Simulation summary

ordered GaSb0.125As0.875 in F-43m, no. 216 by r²SCAN => mean electronic permittivity 12.45
Sr4Bi2O in I4/mmm, no. 139 by r2SCAN+rVV10 and r2SCAN => mean electronic permittivity 8.12
bismuth tungstate (Bi2WO6) in Aea2, no. 41 by r²SCAN => mean electronic permittivity 5.66
rubidium tetracyanoborate (RbBC4N4) in I4_1/a, no. 88 by r²SCAN (remark: The slope is steeper than 3 meV/K, far beyond any that we have tested, so it's doubtful) => mean electronic permittivity 2.20, mean static permittivity 3.7, mean polar phonon 18 meV, mean phonon 73 meV
HgCd2Se3 in Cc, no. 9 by r2SCAN+rVV10 and r2SCAN => mean electronic permittivity 8.32
Y3Ga5SnO14 in P321 by r²SCAN => mean electronic permittivity 3.73
LiSr3NbO6 in R-3c by r²SCAN => mean electronic permittivity 3.80, mean static permittivity 23.8, mean polar phonon 65 meV, mean phonon 35 meV
trigonal GST by r2SCAN+rVV10 and r2SCAN => mean electronic permittivity 48.27 [experimental value: Ge2Sb2Te5 (alloy, Fm-3m): electronic permittivity = 37.1 (film, FTIR reflectance and ellipsometry)]